[PBE] fcc Co: V/N = 10.9 A^3/atom [experiment: volume = 11.13 Å³/atom (diffraction)]